DFT results

* A15 Nb3Pb [Pm-3n]: DFT (PBE) atomic volume 19 A^3/atom [lab value: volume 18.30 Å³/atom (diffraction)]
* Hf2Zr2NbN5 [I4/mmm]: r2SCAN meta-GGA atomic volume 12 A^3/atom
* stannic oxide [P6₂22]: DFT-LDA atomic volume 22 A^3/atom [lab value: SnO2 (P42/mnm): volume 11.92 Å³/atom (diffraction)]
* ordered Mg₀.₅Zn₀.₅O [R-3m]: r2SCAN meta-GGA atomic volume 10 A^3/atom
* SiGe [P-6m2]: DFT (PBEsol) atomic volume 21 A^3/atom
* TiTaSiGe [Pmm2]: PET-OMat-S (machine-learned potential) atomic volume 16 A^3/atom
* WMoRuO₉ [P4mm], -1% biaxial strain in the (110) plane: PET-OMat-S (machine-learned potential) atomic volume 14 A^3/atom
* ordered AlAs₀.₈Sb₀.₂ [I-4m2], +0.5% biaxial strain in the (001) plane: PBE+D3(BJ) atomic volume 24 A^3/atom
* ordered Ba₀.₅Sr₀.₅ZrO₃ [P4/mmm]: PET-OMat-S (machine-learned potential) atomic volume 15 A^3/atom
* α-calcium metal: DFT (PBE) atomic volume 41 A^3/atom [lab value: volume 43.63 Å³/atom (299 K, diffraction)]
* HfNbO₄ [P-4m2]: DFT (PBE) atomic volume 11 A^3/atom
* AgLiNb2O6 [R3]: BLYP atomic volume 13 A^3/atom
* La₂IrSn₄ [Amm2], +1% biaxial strain in the (010) plane: DFT (PBE) atomic volume 28 A^3/atom
* InGa₅As₆ [P3m1]: PET-OMAD-S (machine-learned potential) atomic volume 24 A^3/atom
* SnSiGeO₆ [P1], -1.5% biaxial strain in the (001) plane: DFT (PBE) atomic volume 15 A^3/atom
* Ta₂AgCu₃ [P3m1]: SevenNet-0 (machine-learned potential) atomic volume 15 A^3/atom
* RbCaInP₂ [P-4m2], -1.2% biaxial strain in the (001) plane: DFT (PBEsol) atomic volume 33 A^3/atom
* ScAlO3 [R32]: DFT (PBE) atomic volume 10 A^3/atom [lab value: ScAlO3 (Pnma): volume 9.30 Å³/atom (293 K, diffraction)]
* KGe₂Br₅ [I4/mcm]: DFT (PBEsol) atomic volume 29 A^3/atom
* lead dichloride [Fm-3m]: PET-OMAD-S (machine-learned potential) atomic volume 28 A^3/atom [lab value: PbCl2 (Pnma): volume 25.91 Å³/atom (diffraction)]
* lead zirconium oxide [Amm2], -1.2% biaxial strain in the (001) plane: DFT (PBE) atomic volume 15 A^3/atom [lab value: unstrained PbZrO3 (Amm2): volume 14.36 Å³/atom (diffraction)]
* Zn6MoWN8 [Pm], +0.5% biaxial strain in the (010) plane: DFT (PBEsol) atomic volume 12 A^3/atom
* MgInAlO4 [R3m], -1% uniaxial strain along [1-100]: DFT (PBEsol) atomic volume 11 A^3/atom
* demicheleite-(I) (BiSI) [Pnma]: r2SCAN+D4 atomic volume 31 A^3/atom [lab value: volume 29.62 Å³/atom (diffraction)]